DFT-r2SCAN gives ZrTi (space group Pmma) an average volume per atom of 20.4 Å^3/atom.

DFT-r2SCAN predicts that Rb₂Zn₂Sb₂I (space group I4/mmm) has a calculated Eg of 0.00 eV.

DFT-r2SCAN predicts that the (001) surface of SrBrF5 (space group P21/m) has an E_surf of 0.20 J/m2.

r²SCANh predicts that LiNb₃O₅F₆ (space group C2/c) has a total (electronic + ionic) dielectric constant of 21.7.

r²SCAN+rVV10 predicts that Y₄Se₃S (space group Pm3̄m) has a total magnetic moment per atom of 0.00 μ_B/atom.

DFT-r2SCAN predicts that MgZnO₂ (space group P3m1) has a calculated Eg of 2.12 eV. Experiment gives MgZnO2 (alloy, P63mc) a band gap of 4.5 eV (film).

G₀W₀@r²SCAN (with r²SCAN's spin-orbit coupling added) gives Sr2Pb (space group Fm-3m) a calculated minimum direct band gap (G0W0+SOC) of 0.85 eV and a calculated Eg,dir − Eg (G0W0+SOC) of 0.14 eV.

isotropic Eliashberg theory in r²SCAN predicts that Ti₆Ru₆AsP₅ (space group P6̄2m) (spin-orbit: if heavy) has a Tc from the isotropic Eliashberg equations using r2SCAN with any SOC correction applied of 29.5 K.

r²SCANh gives Zn₄Te₃S (space group Pmn2₁) (remark: without LO-TO splitting) a highest-frequency Γ mode without LO–TO splitting of 293 cm^-1.

PBEsol+U, of the electrons alone, at long wavelengths predicts that γ-Ti₃O₅ has a refractive index n of 2.425 and a birefringence Δn of 0.162. Experimentally, Ti3O5 (C2/m) has a refractive index of 2.19 (at 589 nm, least principal value).

AMSET without the carriers' screening of phonons (r²SCAN's bands fitted to HSE06's, with spin-orbit coupling) predicts that La3AlTe6 (space group Cmc21) (temperature: 900, bands: hse06, carriers: holes, doping: 19) has an AMSET-calculated hole mobility μh at 900 K of 2 cm²/Vs, a hole mobility μh at 900 K along the second-highest-mobility axis (AMSET) of 2 cm²/Vs, a relative contribution of polar optical phonons to hole scattering in the pure crystal at 900 K of 95 %, a hole POP scattering rate at 900 K (undoped crystal) of 402.8 per ps, an AMSET-calculated mobility at 900 K for a hole concentration of 10¹⁹ cm⁻³ of 2 cm²/Vs and a p-type conductivity at p = 10¹⁹ cm⁻³ and 900 K (AMSET) of 4 S/cm.

strained cells' stresses (r²SCAN) gives LiTlTe₂ (space group I4̄2d) (temperature: 600, bands: hse06, carriers: holes, doping: 19) an AMSET input longitudinal modulus of 36 GPa.